Calculated properties

When Co5NiCu in R3m, no. 160 is calculated with PET-OMat-S (machine-learned potential) (remark: without LO-TO splitting), the top zone-centre optical mode is 275 cm^-1.
We ran HSE06 on the (010) surface of Fe2Pt2Pd5 in C2/m, no. 12 (3.8 Å film) and found that its net spin moment is 1.05 Bohr magnetons per atom.
When the neutral Se_S defect (site 2 of 4) in CdZnSSe in Pm, no. 6 (32-atom cell) is calculated with DSH, the calculated maximum gap around the Fermi energy is 2.360 eV and the calculated occupied-unoccupied gap is 2.360 eV. Experiment gives Cd0.5Zn0.5S0.5Se0.5 (wurtzite, P63mc) a band gap of 2.45 eV (film, 300 K, optical transmission).
When NbWMo2Si8 in I4/mmm, no. 139 is calculated with SCAN+rVV10, the average DOS within approximately ±0.4 eV of the Fermi level is 0.218 states/eV per atom.
We ran PBEsol+DMFT on BaSr3Ni2Bi2O12 in P-4m2, no. 115 and found that its largest persistent d-electron local moment in the paramagnet is 0.222 μ_B, its largest equal-time local magnetic moment of any d shell is 1.256 μ_B and its quasiparticle mass enhancement factor m*/mb is 1.427.
When Ir4Rh in C2/m is calculated with HSE06, the average DOS within approximately ±0.4 eV of the Fermi level is 0.769 states/eV per atom.
We ran r2SCAN+SOC on the (110) surface of Al2SiTe in I-42d (10.5 Å film) (remark: doubtful: it includes the strain energy of another functional's geometry) and found that its specific surface energy is 0.74 J/m².
We ran PBEsol on a neutral Ga-on-As antisite (site 3 of 3) in Ga6AlAs7 in R3 (42-atom cell, from the pure elements) (remark: doubtful) and found that its energy of formation is 2.11 eV.
When the (001) surface of YAl in Cmcm, no. 63 (4.4 Å film) is calculated with PBEsol, the mean nearest-neighbour (NN) spacing is 2.842 Å, the film thickness (nucleus to nucleus) is 2.174 Å and the shortest interatomic contact is 2.661 Å.
When CaTaNO2 in I4/mcm, no. 140 is calculated with PBEsol, the Debye characteristic temperature from elastic data is 594.7 K.
When the Fe_Cu defect (site 3 of 4) in HfZrCu6 in Pmm2, no. 25 (1 in 24) is calculated with SevenNet-0 (machine-learned potential) (remark: doubtful: it relaxed to a cell whose proportions differ from the given one's by over 8%), the substitution energy E_sub is 0.20 eV.
When Ta2Mo3S10 in Cm is calculated with rVV10, the E_f is -1.04 eV atom⁻¹.
We ran HSE06 on Sc8RuPtPd4Zn2 in C2/m, no. 12 and found that its average DOS within approximately ±0.4 eV of the Fermi level is 0.450 states/eV per atom and its alloy formation enthalpy from the R-3m parent compounds Sc4RuPd2Zn and Sc4PtPd2Zn is -4.382 meV/atom.
When the neutral Ni_Si defect in Mg2Ni3Si Laves phase (24-atom cell) is calculated with AM05, the average DOS within approximately ±0.4 eV of the Fermi level is 0.629 states/eV per atom.
When the Ti_Co defect in Heusler Co2MnGa (1 in 16) is calculated with r²SCAN, the substitution energy E_sub is 0.10 eV.
We ran HSE06 on a neutral As vacancy (next to 4 Al) in InAl5As6 in C2 (48-atom cell) and found that its calculated maximum gap around the Fermi energy is 0.879 eV, its calculated occupied-unoccupied gap is 0.660 eV, its cell spin magnetic moment is 1 μ_B and its largest single-site spin moment (m_max) is 0.089 μ_B.